DFT results

CdZnTe$_{2}$ (No. 160), -2% isotropic strain within the (0001) plane | DFT (LDA) | volume: 29.6 Å³/atom
BaZrGa$_{6}$ (No. 123) | PET-OMat-S (machine-learned potential) | volume: 21.5 Å³/atom
hcp Re (P63/mmc) | PET-MAD-S 1.6 (machine-learned potential) | volume: 14.7 Å³/atom; vs lab value: volume = 14.71 Å³/atom (diffraction)
L10 NiPt (No. 123) | DFT-PBE | volume: 13.4 Å³/atom
B1 LaTe | PW91 | volume: 34.0 Å³/atom; vs lab value: volume = 32.91 Å³/atom (diffraction)
RbOs$_{2}$Se$_{6}$ (No. 227) | DFT-PBE | volume: 28.6 Å³/atom
MgZn$_{6}$O$_{7}$ (No. 160), +3% isotropic strain within the (0001) plane | DFT-PBEsol | volume: 12.3 Å³/atom
Ag$_{3}$In$_{4}$Bi (No. 6) | DFT-PBEsol | volume: 22.7 Å³/atom
In$_{3}$NSb$_{2}$ (No. 156) | PET-MAD-S 1.6 (machine-learned potential) | volume: 27.8 Å³/atom
WMo (No. 65), under uniaxial strain of -0.8% in the [001] direction | PET-OMat-S (machine-learned potential) | volume: 15.9 Å³/atom
SnTe (No. 194), wurtzite input cell | PET-OMAD-S (machine-learned potential) | volume: 38.8 Å³/atom; vs lab value: SnTe (Fm-3m): volume = 31.45 Å³/atom (diffraction)
NaBiO$_{3}$ (No. 12) | DFT-PBEsol | volume: 15.2 Å³/atom; vs lab value: NaBiO3 (R-3): volume = 14.30 Å³/atom (diffraction)
BaAl2SnO6 (P4/mmm) | rigid-ion Morse (force field) | volume: 10.7 Å³/atom
CdCl2-type CdBr$_{2}$ | PBE+D3(BJ) | volume: 29.0 Å³/atom
LiGaCl$_{4}$ (No. 12), under uniaxial strain of -1.5% in the [010] direction | PET-OMat-S+D3(BJ) (machine-learned potential) | volume: 20.9 Å³/atom
ZrS$_{2}$ (No. 225) | DFT (LDA) | volume: 19.4 Å³/atom
K$_{3}$Re$_{2}$OBr$_{10}$ (No. 139), under uniaxial strain of -1% in the [001] direction | DFT-PBEsol | volume: 30.0 Å³/atom
Bi$_{4}$P (No. 139) | DFT-PBE | volume: 28.5 Å³/atom
Ga$_{4}$Sn$_{3}$Pb (No. 121), at 1 gigapascals | DFT-PBEsol | volume: 22.8 Å³/atom
CaCdZn$_{6}$S$_{8}$ (No. 111) | DFT (LDA) | volume: 20.6 Å³/atom
WRe$_{7}$ (No. 47) | DFT-PBEsol | volume: 14.8 Å³/atom
Mo4SSe6Te (Pm) | SevenNet-l3i5+D3(BJ) (machine-learned potential) | volume: 20.2 Å³/atom
InAs, +3% isotropic strain within the (110) plane | GFN1-xTB (tight binding) | volume: 29.0 Å³/atom; vs lab value: unstrained InAs (F-43m): volume = 27.79 Å³/atom (diffraction)
HfZr$_{4}$O$_{10}$ (No. 87), +1.5% isotropic strain within the (001) plane | DFT-PBEsol | volume: 11.0 Å³/atom
Pt$_{3}$Ni$_{3}$Al$_{2}$ (No. 47), +1.6% isotropic strain within the (001) plane | PET-OMat-S (machine-learned potential) | volume: 13.4 Å³/atom
Ge (P43212) | DFT-r2SCAN | volume: 20.9 Å³/atom; vs lab value: volume = 20.45 Å³/atom (diffraction)
Al2AsSb (P-4m2) | optB88-vdW | volume: 22.4 Å³/atom
HgZnTe$_{2}$ (No. 156) | Stillinger-Weber (force field) | volume: 30.9 Å³/atom
WO$_{3}$ (No. 221) | DFT-r2SCAN | volume: 13.7 Å³/atom; vs lab value: WO3 (P21/c): volume = 13.22 Å³/atom (diffraction)
PbBaZr$_{2}$O$_{6}$ (No. 123) | DFT-PBE | volume: 15.0 Å³/atom
Ag$_{2}$Cu$_{3}$Se$_{4}$ (No. 215), +1.6% isotropic strain within the (001) plane | DFT-PBEsol | volume: 21.2 Å³/atom
Zn$_{2}$As$_{2}$O$_{7}$ (No. 12) | SevenNet-l3i5 (machine-learned potential) | volume: 12.5 Å³/atom; vs lab value: Zn2As2O7 (C2/c): volume = 12.13 Å³/atom (240 K, diffraction)